trigonal bismuth indium nitride (Bi$_{2}$InN$_{3}$) (P-3m1); r2SCAN meta-GGA; V/N: 15.4 Å³ per atom
wurtzite ZnTe (P6$_{3}$mc); PET-MAD-S 1.6 (machine-learned potential); V/N: 28.5 Å³ per atom; vs experimental value: volume = 27.59 Å³/atom (diffraction)
monoclinic chromium iodide (CrI$_{2}$) (P2$_{1}$), +4.5% (010) biaxial strain, out-of-plane dimension fixed; r2SCAN+D3(BJ); net spin moment: 0.00 μB/atom
orthorhombic scandium lead niobium oxide (ScPb$_{2}$NbO$_{6}$) (Pmm2), +1% strain applied along the [010] axis; DFT-LDA; theoretical lowest direct band-gap energy E$_{dir}$: 2.295 eV; vs experimental value: unstrained ScPb2NbO6 (alloy, Pm-3m): band gap = 3.2 eV (optical absorption edge)
Fe3PtNi3 (R3m), -1.2% biaxial strain in the (0001) plane; DFT (PBE); net spin moment: 1.45 μB/atom
rhombohedral AgHF$_{2}$ (R-3m), at 4 GPa; HSE06@PBE; theoretical band gap: 3.29 eV
hexagonal ordered Cd$_{0.5}$Zn$_{0.5}$S (P-6m2); DFT-LDA; theoretical band gap: 0.00 eV
Li4SiGeO6 (Cm), +2.4% uniaxial strain along [001], other dimensions held; GLLB-SC (remark: doubtful: the differences between the cells may be largely numerical noise or rounding); harmonic average of the effective mass of holes over crystal directions: 4.072 m_0
trigonal Hf$_{3}$Si$_{3}$N$_{8}$ (P31c); revPBE (remark: doubtful: it includes the strain energy of another functional's geometry); E$_{form}$: -1.05 eV atom⁻¹
vanadium sulfide (VS$_{2}$), ultrathin sheet; DFT (PBEsol); work function: 5.47 eV
hexagonal intermetallic LaCo$_{3}$Ni$_{2}$In (P6$_{3}$/mmc); DFT (PBE); E$_{form}$: -0.16 eV atom⁻¹
orthorhombic chromium molybdenum nitride (CrMoN$_{2}$) (Pmm2); SevenNet-0 (machine-learned potential); E$_{form}$: -0.41 eV atom⁻¹